* MgMo3S4 (P-1, #2): HSE06 computed smallest direct band-gap energy Eg,dir 2.00 eV
* SrFeSbO5 (Pbam): HSE06 computed smallest direct band-gap energy Eg,dir 3.15 eV
* half-Heusler LiMgSb (F-43m): HSE06 computed smallest direct band-gap energy Eg,dir 2.51 eV, computed band gap including spin-orbit coupling 1.44 eV
* AgVI3 (C2/m, #12): r2SCAN+U+rVV10 computed smallest direct band-gap energy Eg,dir 2.67 eV
* Cu2ZnSnSeS3 (Cm, #8): HSE06 computed smallest direct band-gap energy Eg,dir 1.00 eV, computed band gap including spin-orbit coupling 0.99 eV
* Cs3Sr2Cl7 (I4/mmm, #139): HSE06 computed smallest direct band-gap energy Eg,dir 6.33 eV
* Al2SnO4 (Ama2, #40): HSE06 computed smallest direct band-gap energy Eg,dir 4.73 eV
* InSiO3 (P-31m, #162): HSE06 computed smallest direct band-gap energy Eg,dir 4.35 eV, computed band gap including spin-orbit coupling 4.36 eV
* Sr2Ga2F10·H2O (Cmce): r2SCAN computed smallest direct band-gap energy Eg,dir 6.74 eV
* FePS (P21/c): HSE06 computed smallest direct band-gap energy Eg,dir 1.58 eV
* inverse spinel MgGa2O4 (Imma, #74): HSE06 computed smallest direct band-gap energy Eg,dir 4.53 eV
* KErTe2 (R-3m, #166): HSE06 (remark: 4f levels left out) computed smallest direct band-gap energy Eg,dir 3.11 eV
* β-PbO (Pbcm, #57): HSE06 computed smallest direct band-gap energy Eg,dir 3.06 eV [measured: PbO (P4/nmm): smallest direct gap 2.84 eV (300 K, optical absorption)]
* double perovskite Sr2CuTeO6: HSE06 computed smallest direct band-gap energy Eg,dir 3.70 eV, mass per unit volume 6.12 g/cm³, decomposition energy ΔEd (compound minus competing phases) -3 meV per atom
* Ba3Hf2O7 (I4/mmm): HSE06 computed smallest direct band-gap energy Eg,dir 5.30 eV
* PbGa2Te2Se2 (Pccn, #56), nonmagnetic calculation: HSEsol computed smallest direct band-gap energy Eg,dir 1.96 eV, mass per unit volume 6.27 g/cm³
* K2NaAlAs2 (Ibam): HSE06 computed smallest direct band-gap energy Eg,dir 2.17 eV
* ZrNbO4F (P2221, #17): HSE06 computed smallest direct band-gap energy Eg,dir 4.72 eV
* defect chalcopyrite CdGa2Se4: HSEsol computed smallest direct band-gap energy Eg,dir 2.37 eV, computed band gap including spin-orbit coupling 2.22 eV, mass per unit volume 5.34 g/cm³, decomposition energy ΔEd (compound minus competing phases) -19 meV per atom [measured: smallest direct gap 2.5 eV (direct, photoconductivity), band gap 2.43 eV (single crystal, photoelectric measurements), density 5.32 g/cm³ (defect chalcopyrite)]
* chalcopyrite MgSnAs2: HSE06 computed smallest direct band-gap energy Eg,dir 1.25 eV, computed band gap including spin-orbit coupling 1.16 eV, mass per unit volume 4.40 g/cm³, decomposition energy ΔEd (compound minus competing phases) -38 meV per atom
* CdZnTe2 (I-42d): HSE06 computed smallest direct band-gap energy Eg,dir 1.78 eV, computed band gap including spin-orbit coupling 1.48 eV, mass per unit volume 5.62 g/cm³, decomposition energy ΔEd (compound minus competing phases) 5 meV per atom
* GeO2 (P-31m): HSE06 computed smallest direct band-gap energy Eg,dir 3.13 eV, computed band gap including spin-orbit coupling 3.13 eV [measured: GeO2 (rutile, P42/mnm): band gap 4.68 eV]
* Zn4CrSn3P16O48 (P1): HSE06 computed smallest direct band-gap energy Eg,dir 4.00 eV
* Ag16CuHg7Si8O32 (P2): HSE06 computed smallest direct band-gap energy Eg,dir 1.72 eV
* Ba2ZnWO6 (Fm-3m): r2SCAN computed smallest direct band-gap energy Eg,dir 3.54 eV
* NaCN2H (Pbcm, #57): PBE0 computed smallest direct band-gap energy Eg,dir 6.20 eV, mass per unit volume 1.77 g/cm³, decomposition energy ΔEd (compound minus competing phases) 54 meV per atom
* dolomite-type SrSn(BO3)2: HSE06 computed smallest direct band-gap energy Eg,dir 6.29 eV, computed band gap including spin-orbit coupling 5.77 eV
* GaAlSb2 (P-4m2): HSE06 computed smallest direct band-gap energy Eg,dir 1.26 eV, computed band gap including spin-orbit coupling 0.87 eV
* MgO (Pm-3m, #221): HSE06 computed smallest direct band-gap energy Eg,dir 5.43 eV [measured: MgO (Fm-3m): band gap 7.7 eV (approximate)]
* ZnInAlTe4 (I-4, #82): HSE06 computed smallest direct band-gap energy Eg,dir 1.91 eV, computed band gap including spin-orbit coupling 1.61 eV
* YCrO4F (P21/c, #14): HSE06 computed smallest direct band-gap energy Eg,dir 3.99 eV, computed band gap including spin-orbit coupling 3.92 eV
* cubic BaSnO3: HSE06 computed smallest direct band-gap energy Eg,dir 3.05 eV, mass per unit volume 7.21 g/cm³ [measured: smallest direct gap 3.1 eV (cubic perovskite, single crystal, optical transmission), density 7.24 g/cm³]